Computed values

* GdHg (Pm-3m): PBEsol+SOC total magnetic moment per atom 3.69 μ_B/atom
* Ti₆Al₂C (111) surface (Fm-3m), 18.9 Å thick film: DFT (LDA) total magnetic moment per atom 0.00 μ_B/atom
* Ba₂CuF₆ (Cmce): PBEsol+U total magnetic moment per atom 0.11 μ_B/atom
* Mn2IrCo2NiGa2 (P-4m2): MS1 total magnetic moment per atom 1.15 μ_B/atom
* Be3N2, (10-10) film, about 7 Å thick, with Mn for the outermost Be: DFT-PBEsol total magnetic moment per atom 0.39 μ_B/atom
* FePd5Cu6 (Immm): DFT-PBEsol total magnetic moment per atom 0.33 μ_B/atom
* Fe₂Nb₂O₇ (110) surface (C2/m), 10.0 Å thick film: PBEsol+U total magnetic moment per atom 0.73 μ_B/atom
* BaCoO₃ (100) surface (Cmcm), 5.7 Å thick film: vdW-DF-C09 total magnetic moment per atom 0.40 μ_B/atom
* VCu5 (P2/m): LAK total magnetic moment per atom 0.43 μ_B/atom
* scheelite GdNbO₄ (101) surface, 9.4 Å thick film: DFT-r2SCAN total magnetic moment per atom 1.17 μ_B/atom
* U2N3 (P-3m1), (0001) surface, 11.3 Å film: DFT-PBEsol total magnetic moment per atom 0.60 μ_B/atom
* FeCoNi (001) surface (Pnma), 11.2 Å thick film: DFT-HSE06 total magnetic moment per atom 1.91 μ_B/atom
* Fe₄Ni, film, in (10-11) orientation,, film thickness ~8 Å, {733}-oriented with respect to the parent cubic axes, Ru in place of the outermost Fe: DFT-r2SCAN total magnetic moment per atom 2.21 μ_B/atom
* NpFe₂Si₂ (100) surface (I4/mmm), 7.8 Å thick film: N12 (remark: doubtful) total magnetic moment per atom 0.36 μ_B/atom
* Ta₂W, film, in (110) orientation,, film thickness ~9 Å, {611}-oriented with respect to the parent cubic axes, Mn in place of the outermost W: DFT-r2SCAN total magnetic moment per atom 0.37 μ_B/atom
* TiCrGa₆ (P4/mmm): DFT-PBEsol total magnetic moment per atom 0.22 μ_B/atom
* Co₃Ni (10-10) surface (P6₃/mmc), 8.5 Å thick film: HISS (remark: doubtful: the cells may be in different spin or electronic states, so their differences needn't come from the stated change) total magnetic moment per atom 1.63 μ_B/atom
* AgMnSe₂ (11-20) surface (P-3m1), 5.6 Å thick film: DFT-HSE06 total magnetic moment per atom 1.00 μ_B/atom
* MnNi₂Cu (I4/mmm): DFT-HSE06 total magnetic moment per atom 1.23 μ_B/atom
* Fe₄Pt₃Pd₂ (001) surface (C2/m), 7.7 Å thick film: vdW-DF-C09 total magnetic moment per atom 1.63 μ_B/atom
* Ti2Ag3 (P4/nmm), (110) surface, 4.7 Å film: DFT-r2SCAN total magnetic moment per atom 0.62 μ_B/atom
* AmCl3 (P63/m): DFT-HSE06 total magnetic moment per atom 1.50 μ_B/atom
* GdPdCd (P-62m): DFT-PBEsol total magnetic moment per atom 2.40 μ_B/atom; vs experiment: saturation moment per atom = 2.433 μB (4.2 K, magnetization at 5 T)
* VNbO₄ (010) surface (C2/c), 10.0 Å thick film: r2SCAN+D3(BJ)-ATM total magnetic moment per atom 0.33 μ_B/atom